Formula, Space group, Case, Functional, Remark, Result, experimental value
Ge6Si5C3, "Cm, #8", under 8 GPa, LAK, doubtful: the gap is so narrow that the bands may be crossed or inverted, calculated Eg^dir 0.054 eV, -
Cs4BiSbO5, "Cm, #8", -, DFT (r2SCAN), -, calculated Eg^dir 3.163 eV, -
AuBiTe, "C2/c, #15", "(001) biaxial strain, ε∥ = +2.4%, ε⊥ = 0", rev-vdW-DF2, -, calculated Eg^dir 0.449 eV, -
carbon dioxide phase III, -, under 6 GPa, HSE06+D3, -, calculated Eg^dir 9.332 eV; mh* (harmonic average over directions) 2.019 m0, -
trilithium tantalate, "Pmn2_1, #31", under 2.5 GPa, DD-r2SCANH, -, calculated Eg^dir 7.101 eV, "Li3TaO4 (alloy, Fm-3m) at ambient pressure: smallest direct gap = 4.95 eV (diffuse reflectance)"
PdSBr, "C2/m, #12", under biaxial strain of +1.5% in the (001) plane, HSE12, -, calculated Eg^dir 2.107 eV, -
In2PbZrO6, R3, on the lattice of Sc2PbZrO6, r2SCAN0, -, calculated Eg^dir 5.213 eV; median optical excitation energy 9.585 eV, -
W2MoSe6, "P-6m2, #187", under biaxial strain of -0.75% in the (0001) plane, sX-LDA, -, calculated Eg^dir 1.663 eV, -
cadmium niobate, "C2/m, #12", -, DFT (LDA), -, calculated Eg^dir 3.213 eV, -
Rb3NbSe2Te2, "Fmm2, #42", -, hybrid DFT (HSE06), -, calculated Eg^dir 2.168 eV; mh* (harmonic average over directions) 0.965 m0, -
TiSiC2, P-4m2, -, vdW-DF2, -, calculated Eg^dir 0.494 eV, -
Au2CdSiS3Te, "Cm, #8", -, hybrid DFT (HSE06), -, calculated Eg^dir 1.371 eV, -
delafossite silver indium oxide, -, "+2.4% shear, axes [11-20] and [0001]", hybrid DFT (HSE06), -, calculated Eg^dir 2.520 eV, "unstrained AgInO2 (3-layer polytype, R-3m): smallest direct gap = 3.0 eV (powder, diffuse reflectance)"
C2HgN2O2, Cmce, at 1.5 GPa, CAM-B3LYP, -, calculated Eg^dir 7.999 eV, C2HgN2O2 (Cmce) at ambient pressure: optical gap = 4.4 eV (optical measurement)
CaAg2SnSe4, I-42m, -, hybrid DFT (HSE06), -, calculated Eg^dir 1.605 eV; mh* (harmonic average over directions) 0.469 m0, -
As2SO2, "C2, #5", under biaxial strain of +4.5% in the (001) plane, GLLB-SC, -, calculated Eg^dir 4.527 eV, -
BaCuAlF6, "P312, #149", under 1.5 GPa, hybrid DFT (HSE06), -, calculated Eg^dir 3.488 eV, -
SrTiV2O8, "P-3m1, #164", "(11-20) biaxial strain, ε∥ = +3.6%, ε⊥ = 0", hybrid DFT (HSE06), -, "calculated Eg^dir 3.709 eV; strain-induced change in total energy 18.04 meV atom⁻¹; average in-plane normal stress (+ tensile, − compressive) 5.365 GPa", -
AgBC4N4, P-43m, +0.8% biaxial strain in the (001) plane, hybrid DFT (HSE06), -, "calculated Eg^dir 6.142 eV; median optical excitation energy 10.51 eV; strain-induced change in total energy 0.126 meV atom⁻¹; average in-plane normal stress (+ tensile, − compressive) 0.102 GPa", -
C6H14N2O10, "P-1, #2", -, r2SCAN+D3(BJ), -, calculated Eg^dir 2.998 eV, -
Sn4SO7, "R3, #146", -, SG4, -, calculated Eg^dir 0.409 eV, -
SrBa2PbTe4, P2/m, -, hybrid DFT (HSE06), -, calculated Eg^dir 2.629 eV, -
LiCd2GaS4, "I-4, #82", -, HSEsol, -, calculated Eg^dir 2.880 eV, -
Ag3P11, "Cm, #8", "(001) biaxial strain, ε∥ = -4.5%, ε⊥ = 0", DFT-PBEsol, -, calculated Eg^dir 1.079 eV, -